Calculated properties

Zr4C3N (space group R-3m), -0.75% biaxial strain in the (0001) plane
functional: PET-OMAD-S (machine-learned potential)
volume per atom: 12.4 Å³/atom

lithium arsenide (Li2As3) (space group C2/m)
functional: DFT (LDA)
volume per atom: 21.6 Å³/atom

rock-salt TiC (space group Fm-3m)
functional: DFT-PBE
volume per atom: 10.1 Å³/atom
lab value: volume 10.13 Å³/atom (diffraction)

RuCoNiGe6 (space group P3m1)
functional: SevenNet-0 (machine-learned potential)
volume per atom: 16.1 Å³/atom

PtAu intermetallic (space group R-3m), biaxially strained by +1.6% in the (0001) plane
functional: DFT-PBE
volume per atom: 16.9 Å³/atom

PbCsBrCl2 (space group P4/mmm), biaxially strained by -2% in the (100) plane
functional: DFT (LDA)
volume per atom: 34.1 Å³/atom

Mn3S2Se (space group I-4m2), biaxially strained by -2.4% in the (001) plane
functional: PET-OMat-S (machine-learned potential)
remark: not the ground state
volume per atom: 23.2 Å³/atom

NbSiC2 (space group R3m)
functional: DFT-PBE
volume per atom: 12.4 Å³/atom

BiTaSe4 (space group Cm), +1% biaxial strain in the (100) plane
functional: PBE+D3(BJ)
volume per atom: 25.3 Å³/atom

tantalum silicide (TaSi) (space group Cmmm)
functional: r2SCAN+rVV10
volume per atom: 15.5 Å³/atom

cobalt nickel germanide (CoNi2Ge6) (space group I4/mmm), biaxially strained by +1% in the (001) plane
functional: MACE-MPA-0 (machine-learned potential)
volume per atom: 15.9 Å³/atom

InVCSn (space group P3m1), at p = 1.5 GPa
functional: DFT-PBEsol
volume per atom: 19.0 Å³/atom